DFT results

Ge4Si3 (R3m, #160) | HSE06 | calculated E_gap 1.0 eV
Ge4SeTe3 (Cm) | r2SCAN (remark: doubtful) | electron band mass 0.16 m_e
Ru4TaGe3 (I4/mmm, #139) | PET-OMat-S (machine-learned potential) | ΔH_f -0.3 eV per atom
TiAl8 (I4/mmm) | PET-OMat-S (machine-learned potential) | ΔH_f -0.1 eV per atom
C19H14F6N2 (P-1), at 0.5 GPa | HSE06+D3 | d_max from C to its first coordination shell 1.508 Å | volumetric change -4.159 %
TaRe3S5Te3 (P3m1) | rev-vdW-DF2 | atomic volume 20 A^3/atom
CrV2S4Se2 (P3m1, #156) | LDA (remark: doubtful: the smearing may have much effect on the result) | net magnetic moment μ 0.0 μB/atom
Ga3AlAs3Sb (R3m), +2.4% biaxial strain in the (0001) plane, other dimensions held | PBEsol | energy difference ΔE with respect to the unstrained lattice 12.63 meV/atom | half-trace of the in-plane stress tensor (compression negative) 3.395 GPa
Pt4Ni3PdAu4In4 (I4mm) | r2SCAN | ΔH_f -0.2 eV per atom
carbon dioxide (Pnma, #62), under an applied pressure of 3 GPa | HSE06+D3 (remark: without LO-TO splitting) | ω_max(Γ) 2497 1/cm [experiment: CO2 (alpha-CO2 (cubic), Pa-3): highest zone-centre phonon = 2344 cm⁻¹ (film, 65 K, infrared transmission spectroscopy)]
V2Ti2C3 (C2/m, #12) | PBEsol | ΔH_f -0.8 eV per atom
Cs2UO2Cl4 (C2/m), +3% biaxial strain in the (010) plane | PET-OMat-S+D3(BJ) (machine-learned potential) | energy difference ΔE with respect to the unstrained lattice 4.095 meV/atom | half-trace of the in-plane stress tensor (compression negative) 0.728 GPa